formula & space group & case & functional & remark & result & experimental value \\
\hline
C7H8N4S & P2_1 & ε_biax = -2% in the (001) plane & HSE06+D3 & - & longest H–X distance (X = first-shell neighbor) 1.092 Å & - \\
Cu10AlCo & P-62m & - & DFT-r2SCAN & - & calculated band gap E_g 0.00 eV & - \\
Li5Ir6Al & Immm & constrained to the Mg5Ir6Al lattice & r2SCAN+SOC & - & density of states within about 0.4 eV of the Fermi energy 0.990 states/eV per atom & - \\
Li3BiTe4 & I4/mmm & - & MS2 & doubtful: it includes the strain energy of another functional's geometry & enthalpy of formation -0.48 eV atom⁻¹ & - \\
NbCoCu4 & F-43m & ε_biax = -1.5% in the (001) plane & DFT-r2SCAN & - & mass density 9.322 g cm⁻³; mean NN distance 2.440 Å; shortest bond length from Nb to its first coordination sphere 2.727 Å; longest Nb–X distance (X = first-shell neighbor) 2.864 Å; relative change in the (001) interplanar spacing 1.308 % & - \\
permingeatite (Cu3SbSe4) & - & under uniaxial strain of +1% in the [001] direction & DFT-r2SCAN & - & volume per atom 22.7 Å^3/atom & unstrained Cu3SbSe4 (I-42m): volume 22.59 Å³/atom (diffraction) \\
SnZnSe2 & P6_3mc & - & r2SCAN+rVV10 & - & calculated E_g^dir 0.917 eV & - \\
V2CoNi2Si4 & P3m1 & - & DFT (LDA) & - & total magnetic moment per atom 0.14 μB/atom & - \\